Calculated properties

compound; symmetry; measured; method; result
tetragonal NaCuSe; P4/nmm; -; r2SCAN with spin-orbit coupling; "spin splitting at the valence edge in r2SCAN 0.000 meV; Rashba coefficient of the valence edge in r2SCAN 0.00 eV Å; spin splitting at the conduction edge in r2SCAN 0.000 meV; Rashba coefficient of the conduction edge in r2SCAN 0.00 eV Å; valley splitting of the valence edge in r2SCAN 0.000 meV"
rhombohedral GdHCl; R-3m; -; r2SCAN+rVV10; formation energy -1.7 eV/atom
K3FeO5; I4/mcm; -; r2SCAN meta-GGA; "largest atomic moment 1.28 μB; magnetisation 0.08 T"
rhombohedral RbSmO2; R-3m; -; DFT (PBE); "density 5.97 g/cm³; energy above competing phases -86 meV/atom"
cubic perovskite strontium cobaltate; -; volume = 11.23 Å³/atom (diffraction); DFT (PBE); volume 11 Å³/atom
orthorhombic Eu2RhPd2Si3; Amm2; -; r2SCAN meta-GGA; "shear modulus 39 GPa; Young's modulus 104 GPa"
Na4SiS4; P-421c; -; r2SCANh; formation energy -1.3 eV/atom
monoclinic Na2WTcO6; P21/m; -; r2SCAN+rVV10; volume 11 Å³/atom